r²SCAN+rVV10 predicts that trigonal VWSe3Te in P3m1, No. 156 (fixed WMoSe3Te cell) has a calculated E_gap of 0.0 eV.
r²SCAN+D3(BJ)-ATM+SOC predicts that Nb3Mo in P4/mmm has a calculated E_gap of 0.0 eV.
HSE06 gives orthorhombic Hf2SiGe in Amm2, No. 38 (fixed Ti2SiGe cell) a calculated E_gap of 0.0 eV.
HISS gives CsCl-type ZnMn (fixed MnAl cell) a calculated E_gap of 0.0 eV.
BEEF-vdW gives tetragonal Hg3SeTe2 in I-4m2, No. 119 (under uniaxial strain of -2.25% in the [100] direction) a calculated E_gap of 0.0 eV.
PBEsol gives Sr3Ag2Mg2P4 in P-3m1 (-2% biaxial strain in the (10-10) plane) (remark: doubtful: the gap is so narrow that the bands may be crossed or inverted) a calculated E_gap of 0.0 eV.
HSEsol gives monoclinic Al6InSb3As4 in C2/m, No. 12 (external pressure of 8 GPa) a calculated E_gap of 0.0 eV.
TPSSh predicts that monoclinic Zn2Be2TeS3 in Cm, No. 8 has a calculated E_gap of 2.8 eV.
PBEsol predicts that orthorhombic MgInZn2 intermetallic in Cmmm, No. 65 has a calculated E_gap of 0.0 eV.
MGGAC predicts that monoclinic scandium aluminum nitride (ScAlN2) in P2/m, No. 10 has a calculated E_gap of 1.5 eV.
r²SCAN predicts that orthorhombic scandium indium nitride (Sc4InN5) in Immm, No. 71 has a calculated E_gap of 1.0 eV.
HSE06 gives trigonal TlBaO6I in P312, No. 149 a calculated E_gap of 3.4 eV.
DD-RSH-CAM gives tetragonal magnesium zinc telluride (MgZnTe2) in P-4m2, No. 115 ((100) plane strained biaxially by +1.5%) a calculated E_gap of 2.6 eV.
LC-ωPBE predicts that orthorhombic As2ZrO5 in Cmc2_1, No. 36 has a calculated E_gap of 9.1 eV.
HSE06 predicts that Mo2SSeTe2 in R3m (-2.4% biaxial strain in the (0001) plane) has a calculated E_gap of 1.1 eV.
r²SCANh predicts that FrOsF6 in R-3m has a calculated E_gap of 3.3 eV.
r²SCANh predicts that InGa3P2Sb2 in P-4m2 (-1% biaxial strain in the (001) plane) has a calculated E_gap of 0.8 eV.
PBEsol predicts that orthorhombic titanium vanadium tin oxide (TiVSn2O8) in Immm, No. 71 has a calculated E_gap of 0.2 eV.
HSE06 predicts that tetragonal Ta2RhAu intermetallic in P4/mmm, No. 123 has a calculated E_gap of 0.0 eV.
optB88-vdW gives trigonal SnHf2S2Se4 in P3m1, No. 156 ((0001) plane strained biaxially by +1.5%) a calculated E_gap of 0.6 eV.
optB88-vdW predicts that HfPtSSe3 in P3m1 has a calculated E_gap of 0.4 eV.
HSE06 gives tetragonal strontium calcium hafnium nitride (SrCaHf2N4) in P4mm, No. 99 ((001) plane strained biaxially by -0.8%) a calculated E_gap of 2.7 eV.
HSE06 predicts that monoclinic MgAu2Al intermetallic in Cm, No. 8 has a calculated E_gap of 0.0 eV.
HSE06 gives InSnF5 in Immm a calculated E_gap of 3.1 eV.
As measured, Ga4PAs3 (alloy, F-43m) has a band gap of 1.72 eV (film, photoluminescence). HSE06 predicts that tetragonal Ga4PAs3 in P-4m2, No. 115 (fixed Al4PAs3 cell) has a calculated E_gap of 1.7 eV.
MGGAC predicts that tetragonal Ti3RhMnCo intermetallic in I4/mmm, No. 139 has a calculated E_gap of 0.0 eV.
HSE06 gives tetragonal CaIrGa3 intermetallic in I4mm, No. 107 (fixed CaIrSn3 cell) a calculated E_gap of 0.0 eV.
When unstrained FeC2N2S2 (C2/m) is measured, the band gap is 3.2 eV (powder, diffuse reflectance). HISS gives FeC2N2S2 in C2/m (+1.5% uniaxial strain along [100]) (remark: not the ground state) a calculated E_gap of 3.6 eV.
PBEsol gives FeNi3 in I4/mmm (on the lattice of FePd3) a calculated E_gap of 0.0 eV.
Measurements on SnS0.8Se0.2 (alloy, orthorhombic, Pnma) find a smallest direct gap of 1.2 eV (film, UV-Vis transmission). r²SCAN+rVV10 gives rhombohedral Sn5S4Se in R-3m, No. 166 a calculated E_gap of 0.0 eV.
HSE06 gives AuAlI4 in I-4 a calculated E_gap of 3.5 eV.
Measurements on unstrained V3Ge (Pm-3n) find a band gap of 0 eV (a metal, no gap). HSE12s predicts that A15 V3Ge (under uniaxial strain of -1.5% in the [001] direction) has a calculated E_gap of 0.0 eV.